| crystal | symmetry | case | theory | remark | result | experiment |
|---|---|---|---|---|---|---|
| chalcopyrite CGSe | - | +1.5% biaxial strain in the (110) plane | r²SCAN | without LO-TO splitting | ω_max(Γ) 239 cm⁻¹ | unstrained CuGaSe2 (chalcopyrite, I-42d): highest zone-centre phonon 273 cm⁻¹ (single crystal, E mode, Raman) |
| Ba2Ag2SeTeF2 | P4mm, #99 | - | PET-MAD-S 1.6+D3(BJ) (machine-learned potential) | - | mean atomic volume 23.3 Å3/atom | - |
| YRuIr | Imma, #74 | - | r²SCAN | - | lowest zone-centre optic mode frequency (negative when imaginary) 63.34 cm⁻¹ | - |
| BaPd2Ge | R-3m, #166 | - | r²SCAN | - | heat of formation -0.68 eV atom⁻¹ | - |
| CdInAlTe4 | I-4, #82 | - | GGA-PBEsol | - | Debye temperature derived from elastic moduli 168.6 K | - |
| FrNa2AsSe4 | I-42m, #121 | - | r²SCAN+D3(BJ) | - | mean atomic volume 32.1 Å3/atom | - |
| Bi3SbS4Br4 | P1, #1 | +1.2% biaxial strain in the (100) plane | r²SCAN+D3(BJ) | - | mean atomic volume 28.3 Å3/atom | - |
| Zr4MgSn | I422, #97 | on the lattice of Zr4AlSn | GGA-PBEsol | - | basal-plane ρe-ph at room temperature 100.7 μΩ cm; c-axis ρe-ph at room temperature 64.53 μΩ cm; electron-phonon coupling parameter 0.461; electronic mean free path ℓ at room temperature 2.396 nm | - |
| Sn3Ge2C | I-4m2 | - | DFT-LDA | doubtful: it includes the strain energy of another functional's geometry | heat of formation 0.48 eV atom⁻¹ | - |
| Au2PdIn | I-4m2, #119 | - | r²SCAN | - | basal-plane ρe-ph at room temperature 11.42 μΩ cm; c-axis ρe-ph at room temperature 8.032 μΩ cm; electron-phonon coupling parameter 0.439; electronic mean free path ℓ at room temperature 10.12 nm | - |
| BaAu2O4 | I41/a | - | EV93 | - | computed band-gap energy 1.68 eV | - |
| InGa3P3Sb | R3m, #160 | - | GGA-PBEsol | - | heat of formation -0.23 eV atom⁻¹ | - |
| MgYZn2In | I-4m2 | - | HSE | - | DOS near EF (about ±0.2 eV) 0.433 states/eV per atom | - |
| Ni5Al3 | Cmmm, #65 | +1% biaxial strain in the (100) plane | DFT-LDA | - | DOS near EF (about ±0.2 eV) 0.492 states/eV per atom; E(ε) − E(0) 1.357 meV atom⁻¹; average in-plane stress (tensile positive) 1.528 GPa | - |
| Tl3AsSe3 | R3m | - | r²SCAN | - | mean atomic volume 30.1 Å3/atom | volume 28.50 Å³/atom (diffraction) |
| Zr2Co2FeNi | C2/m, #12 | - | HSE | doubtful | heat of formation -0.26 eV atom⁻¹ | - |